First-principles data

PBEsol+DMFT gives a neutral chromium vacancy (VCr) in CrAgSrSe₃ (space group P2₁/m) (calculated in a cell of 24 atoms) a highest long-lived on-site d-electron moment in the paramagnetic (PM) phase of 3.237 μB and a maximum equal-time d-shell moment of 3.455 μB.
DFT-LDA gives a neutral arsenic interstitial (Asᵢ) in arsenic(II) sulfide (space group P2₁2₁2₁) (32-atom supercell, As-rich conditions) (remark: doubtful: it includes the strain energy of another functional's geometry) an E_f of 0.51 eV.
GGA-PBEsol gives a (010)-oriented Ag₂SiTe₃ surface (space group P2₁/c) (7.3 Å thick layer) an average nearest-neighbor distance of 2.560 angstrom, a separation of the film's two opposite outermost atomic planes of 6.234 angstrom and a minimum nearest-neighbour distance of 2.459 angstrom.
DFT-LDA predicts that a substitutional aluminum impurity at the tin site (AlSn) in Sn₂TaS₄Se₂ (space group P-3m1) (on 1 of 8 sublattice sites) has a density of states N(E) averaged over approximately EF ± 0.4 eV of 0.346 states/eV per atom.
r2SCAN+rVV10 predicts that a (100)-oriented Zn₆Cu₂Mn surface (space group C2/m) (10.5 Å thick layer) (remark: not the ground state) has a total magnetic moment per atom of 0.42 μ_B/atom.
HSE predicts that a neutral Al vacancy (site 3 of 3) in InAlP2 (space group Pmm2) (24-atom cell, from the pure elements) (remark: doubtful: it includes the strain energy of another functional's geometry) has an E_f of 5.85 eV.
HSE gives the (100) surface of Ta4Nb5 (space group I4/mmm) (19.7 Å film) an electron work function of 3.53 eV.
GGA-PBEsol gives InPtRh₂ (space group I4/mmm) a density of states N(E) averaged over approximately EF ± 0.2 eV of 1.301 states/eV per atom, an average Fermi velocity of 2.156 10⁵ m/s, a polycrystalline shear modulus in the Voigt-Reuss-Hill approximation of 82.13 GPa, an E_VRH of 219.5 GPa, a single-crystal elastic constant C11 of 304.0 GPa and a single-crystal elastic constant C12 of 174.5 GPa.
AM05 gives a substitutional fluorine impurity at the oxygen site (FO) (next to 2 Cd, 2 Mg and 2 Zn) in Zn₂CdMgO₄ (space group Cmmm) (on 1 of 16 sublattice sites) (remark: doubtful: it includes the strain energy of another functional's geometry) a substitutional energy of -0.14 eV.
r²SCAN predicts that W5Mo (space group C2/m) has a unit-cell parameter a of 10.00 angstrom, a cell parameter along the b axis of 3.167 angstrom, a c-axis lattice parameter of 6.336 angstrom, a crystal density of 17.70 g cm⁻³, an average nearest-neighbor distance of 2.740 angstrom and a ∠(a, c) of the conventional cell of 108.5 degrees.
PET-OMAD-S (machine-learned potential) predicts that Rh₃VY₂ (space group R-3m) has a bulk modulus B of 146 GPa.
GGA-PBEsol predicts that a neutral H interstitial in Ag2Zn7 (space group P-31m) (27-atom cell) has a largest displacement magnitude among host-lattice atoms of 0.158 angstrom.
DFT-LDA gives a neutral cadmium vacancy (VCd) (site 3 of 3) in ordered Mg₀.₂₅Cd₀.₇₅Se (space group P3m1) (relative to the pure elements, supercell of 32 atoms) (remark: doubtful: it includes the strain energy of another functional's geometry) an E_f of 3.61 eV.
HISS predicts that In₂Rh (space group P-62m) has a density of states N(E) averaged over approximately EF ± 0.2 eV of 0.212 states/eV per atom.
r2SCAN0 gives chromium(III) iodide (space group P-31m) a theoretical largest energy gap near the Fermi level of 2.585 eV, a theoretical energy of the lowest unoccupied state relative to the highest occupied state of 2.585 eV and a largest local spin magnetic moment μ_spin of 3.363 μB. As measured, CrI3 (R-3) has an ordered moment of 3 μB (for Cr, 4 K, neutron powder diffraction). As measured, CrI3 (phase not stated) has an optical gap of 1.3 eV (single crystal, 1.5 K, absorption edge, in saturating magnetic field, optical absorption).
PBEsol+D3(BJ) predicts that a substitutional sulfur impurity at the chlorine site (SCl) (site 1 of 3) in cesium aluminum chloride (space group Pnma) (on 1 of 32 sublattice sites) (remark: doubtful: it includes the strain energy of another functional's geometry) has a substitutional energy of 2.95 eV.